Calculated properties

* TiMoN₂ [P4/mmm]: RPBE volume 10.1 Å³/atom
* W₂Se₃S, free-standing 2D crystal, +2% biaxial strain in its plane: r²SCAN ionization energy 5.50 eV
* Sn2GeSi [R3m], +2.4% biaxial strain in the (0001) plane: LDA volume 27.9 Å³/atom
* VMo3C2 [Pc], +2% biaxial strain in the (001) plane: GGA-PBEsol lattice constant a 4.744 Å, lattice constant b 6.066 Å, lattice constant c 5.051 Å, density 8.291 g/cm³, mean distance to the nearest neighbour 2.053 Å, shortest distance from Mo to its first shell of neighbours 2.070 Å
* CoNiC₂O₆ [R3̄], +1.6% biaxial strain in the (10-10) plane: GGA-PBE largest spin moment on one atom 2.575 μB, energy relative to the unstrained cell 2.648 meV/atom, mean in-plane stress, positive in tension 3.099 GPa
* Zr₂OsCo₃ [R3̄m]: GGA-PBE density 10.46 g/cm³, mean distance to the nearest neighbour 2.625 Å, lattice constant a 4.955 Å, lattice constant c 12.31 Å, mean distance from the Os site to its 6 nearest neighbours 2.501 Å
* Ba₂Ni₅Ge₄ [C2/m]: PET-OMat-S (machine-learned potential) volume 19.4 Å³/atom
* HfCoNiSi₂ [P4/nmm]: GGA-PBEsol volume 13.1 Å³/atom
* Pd₃Nb₂Se₈ [Pbam]: SevenNet-0 (machine-learned potential) volume 24.6 Å³/atom
* Ba₂TiRuO₆ [Pmm2], +2.25% shear strain between [010] and [100]: GGA-PBE net moment 0.00 μB/atom
* EuPb₃ [P4/mmm]: MACE-MPA-0 (machine-learned potential) volume 30.6 Å³/atom; vs expt.: EuPb3 (Pm-3m): volume = 29.74 Å³/atom (diffraction)
* CoNi₂GeAl₂ [P4mm]: PET-OMat-S (machine-learned potential) volume 12.1 Å³/atom